First-principles data

compound; space group; system; functional; remark; result; experiment
CrSiTe3; R-3; -; r2SCAN+rVV10; -; largest local spin magnetic moment μ_spin 3.360 μB; ordered moment = 2.8 μB (rhombohedral van der Waals layered, single crystal, for Cr, 2 K, isothermal magnetization)
Hf5NbC6; P-3m1; tin replacing niobium (Sn_Nb), 1-in-4 replacement; GGA-PBEsol; -; ΔE_sub 5.43 eV; -
rutile MgF2; P42/mnm; under -2.4% of biaxial strain in the (001) plane; HSE06@PBE; -; "theoretical widest band gap in the vicinity of the Fermi level 9.548 eV; theoretical energy gap between occupied and unoccupied states 9.548 eV"; unstrained MgF2 (P42/mnm): band gap = 12.2 eV
LaYO3; P3m1; -; PW91; doubtful: it includes the strain energy of another functional's geometry; heat of formation -3.57 eV/atom; -
NbTi3O8; Pmm2; neutral titanium vacancy (V_Ti) (site 1 of 3), supercell size: 24 atoms, reference: pure elements; LAK; doubtful: it includes the strain energy of another functional's geometry; formation enthalpy 9.79 eV; -
BN; F-43m; -; GGA-PBE; -; theoretical bandgap 4.45 eV; band gap = 6.36 eV (zinc blende, 8 K, luminescence excitation spectroscopy)
CdCl2; R-3m; sheet, thickness of 4 layers; PBE+D3(BJ); doubtful; hole effective mass (harmonic mean over directions) 4.756 m0; -
TiW; Cmmm; (010) surface, 11.3 Å film; r2SCAN+rVV10; -; WF 4.86 eV; -